| compound | symmetry | case | functional | remark | result | measured |
|---|---|---|---|---|---|---|
| rock-salt VC | - | - | GFN1-xTB (tight binding) | - | shear modulus (Hill average) 115.4 GPa; Young's modulus (Hill average) 293.6 GPa; elastic constant C11 410.6 GPa; elastic constant C12 116.6 GPa; elastic constant C44 98.10 GPa; Poisson's ratio (Hill average) 0.272 | shear modulus = 157 GPa (298 K), Young's modulus = 434 GPa (297 K), Poisson's ratio = 0.22 (cubic) |
| cubic Cs2AgAlF6 | Fm-3m | - | DFT-PBEsol | - | calculated smallest direct gap 3.358 eV | - |
| tetragonal KMgSb | P4/nmm | -3% biaxial strain in the (001) plane | DFT (LDA) | doubtful | hole mass (harmonic mean over directions) 0.465 m_e | - |
| orthorhombic Cu2CoSnSe4 | Fmm2 | -3% uniaxial strain along [001] | DFT-PBEsol | - | lattice constant a 8.005 Å; lattice constant b 8.073 Å; lattice constant c 10.73 Å; density 5.948 g/cm³; mean distance to the nearest neighbour 2.365 Å; shortest distance from Sn to its first shell of neighbours 2.636 Å | unstrained Cu2CoSnSe4 (tetragonal, I-42m): density = 5.6699 g/cm³ (calculated from X-ray cell) |
| TiO2-II | Pbcn | - | MS2 | - | mean electron mass 1.88 m_e | TiO2 (anatase, I41/amd): electron mass = 1 m_e (smallest effective mass, slightly oxygen-deficient) |
| rhombohedral YScO3 | R32 | - | DFT-PBE | without LO-TO splitting | top optical phonon 589 cm-1 | - |
| GaAlP2 | P3m1 | - | DFT (LDA) | doubtful: it includes the strain energy of another functional's geometry | energy of formation -0.50 eV/atom | - |
| orthorhombic TaVO4 | Cmmm | on the lattice of TaWO4 | DFT-PBEsol | - | density of states within about 0.2 eV of the Fermi level 0.546 states/eV per atom; spin polarisation near the Fermi level 75.73 %; largest spin moment on one atom 1.431 μB | - |
| tetragonal Sc2IrCoO6 | P4mm | - | rev-vdW-DF2 | - | density of states within about 0.2 eV of the Fermi level 0.372 states/eV per atom; spin polarisation near the Fermi level 6.74 %; largest spin moment on one atom 0.365 μB | - |
| hexagonal VNb5N6 | P-6m2 | - | PET-OMat-S (machine-learned potential) | - | shear modulus (Hill average) 157.6 GPa; Young's modulus (Hill average) 405.4 GPa; elastic constant C11 534.0 GPa; elastic constant C12 210.2 GPa; elastic constant C13 189.1 GPa; elastic constant C33 608.7 GPa | - |
| rock-salt LiCl | Fm-3m | - | GW (G0W0@LDA) | - | calculated smallest direct gap 8.971 eV | band gap = 9.4 eV |
| trigonal Ge5Si3 | P3m1 | at 6 GPa | PET-MAD-S 1.6 (machine-learned potential) | - | volume 20.3 Å³/atom | - |